Ga<sub>3</sub>InO<sub>6</sub> (No. 8), -1% (010) biaxial strain by PBE → lattice constant a 12.67 Å, lattice constant b 3.194 Å, lattice constant c 5.944 Å, density 5.950 g/cm³, mean distance to the nearest neighbour 1.901 Å, shortest distance from Ga to its first shell of neighbours 1.836 Å
trigonal Ge<sub>2</sub>Sb<sub>2</sub>Te<sub>5</sub>, -2% (0001) biaxial strain by rev-vdW-DF2 → lattice constant a 4.184 Å, lattice constant c 17.50 Å, density 6.426 g/cm³, mean distance to the nearest neighbour 2.969 Å, shortest distance from Sb to its first shell of neighbours 2.985 Å, longest distance from Sb to its first shell of neighbours 3.180 Å [experiment: unstrained Ge2Sb2Te5 (HCP, P-3m1): a = 4.22, c = 17.17 Å; unstrained Ge2Sb2Te5 (trigonal, P-3m1): density 6.441 g/cm³ (X-ray density)]
Ni<sub>3</sub>PtGe<sub>2</sub>Si<sub>2</sub> (No. 6), -1.5% uniaxial deformation along [001] by PBE → lattice constant a 5.375 Å, lattice constant b 3.508 Å, lattice constant c 5.833 Å, density 8.644 g/cm³, mean distance to the nearest neighbour 2.355 Å, shortest distance from Ni to its first shell of neighbours 2.321 Å
VScAs<sub>2</sub> (No. 166), -1.6% (0001) biaxial strain by PBEsol → lattice constant a 3.661 Å, lattice constant c 18.02 Å, density 5.853 g/cm³, mean distance to the nearest neighbour 2.558 Å, shortest distance from V to its first shell of neighbours 2.521 Å, longest distance from V to its first shell of neighbours 2.521 Å
L10 PtFe, pressurized to 10 GPa by PBE → lattice constant a 2.687 Å, lattice constant c 3.710 Å, density 15.56 g/cm³, mean distance to the nearest neighbour 2.655 Å, shortest distance from Fe to its first shell of neighbours 2.655 Å, longest distance from Fe to its first shell of neighbours 2.687 Å [experiment: PtFe (ordered PtFe, P4/mmm) at ambient pressure: a = 2.719, c = 3.722 Å (small tetragonal cell); PtFe (tetraferroplatinum, tetragonal, P4/mmm) at ambient pressure: density 15.16 g/cm³]
Ni<sub>4</sub>GeSi<sub>3</sub> (No. 4), pressurized to 8 GPa by PBEsol → lattice constant a 5.139 Å, lattice constant b 5.500 Å, lattice constant c 6.596 Å, density 6.977 g/cm³, mean distance to the nearest neighbour 2.256 Å, shortest distance from Ge to its first shell of neighbours 2.301 Å
Ni<sub>3</sub>Pd<sub>3</sub>FeMn (No. 115), -2% (001) biaxial strain by PBEsol → lattice constant a 3.605 Å, lattice constant c 7.571 Å, density 10.23 g/cm³, mean distance to the nearest neighbour 2.537 Å, shortest distance from Pd to its first shell of neighbours 2.547 Å, longest distance from Pd to its first shell of neighbours 2.706 Å
Li<sub>2</sub>GeMoS<sub>6</sub> (No. 146) by PBEsol → lattice constant a 6.144 Å, lattice constant c 17.16 Å, density 3.328 g/cm³, mean distance to the nearest neighbour 2.314 Å
Ga<sub>2</sub>InAs<sub>3</sub> (No. 119), +1.2% (001) biaxial strain by PBEsol → lattice constant a 4.149 Å, lattice constant c 17.27 Å, density 5.352 g/cm³, mean distance to the nearest neighbour 2.503 Å, shortest distance from Ga to its first shell of neighbours 2.479 Å, longest distance from Ga to its first shell of neighbours 2.486 Å
In<sub>2</sub>TeS (No. 166), pressurized to 1 GPa by PBE → lattice constant a 4.222 Å, lattice constant c 20.50 Å, density 6.126 g/cm³, mean distance to the nearest neighbour 2.929 Å, shortest distance from Te to its first shell of neighbours 3.083 Å, longest distance from Te to its first shell of neighbours 3.083 Å
SnSrSe<sub>2</sub> (No. 166) by PBE → lattice constant a 4.390 Å, lattice constant c 21.58 Å, density 5.040 g/cm³, mean distance to the nearest neighbour 3.097 Å
Ru<sub>21</sub>V<sub>2</sub>B<sub>6</sub> (No. 225) by PBE → lattice constant a 11.27 Å
Ru<sub>4</sub>Sc<sub>7</sub>Eu<sub>4</sub> (No. 225) by PBE+U → lattice constant a 13.95 Å
La4Ni3O8 (I4/mmm), +1% biaxial strain in the (001) plane by PBE → lattice constant a 4.005 Å, lattice constant c 26.19 Å, density 6.796 g/cm³, mean distance to the nearest neighbour 2.173 Å, shortest distance from La to its first shell of neighbours 2.372 Å, longest distance from La to its first shell of neighbours 2.648 Å [experiment: unstrained La4Ni3O8 (I4/mmm): a = 3.97, c = 26.092 Å (single crystal, 295 K, synchrotron single-crystal XRD)]
Ti<sub>2</sub>NbTa<sub>3</sub>C<sub>6</sub> (No. 6), +1.5% (001) biaxial strain by PBE → lattice constant a 5.510 Å, lattice constant b 3.188 Å, lattice constant c 7.611 Å, density 9.982 g/cm³, mean distance to the nearest neighbour 2.208 Å, shortest distance from Nb to its first shell of neighbours 2.208 Å
β-Fe<sub>2</sub>PO<sub>5</sub>, -0.8% uniaxial deformation along [001] by r2SCAN → lattice constant a 5.353 Å, lattice constant c 12.38 Å, density 4.167 g/cm³, mean distance to the nearest neighbour 1.723 Å, shortest distance from P to its first shell of neighbours 1.528 Å, longest distance from P to its first shell of neighbours 1.528 Å [experiment: unstrained Fe2PO5 (α, Pnma): density 4.039 g/cm³ (single crystal); unstrained Fe2PO5 (β, I41/amd): a = 5.336, c = 12.457 Å]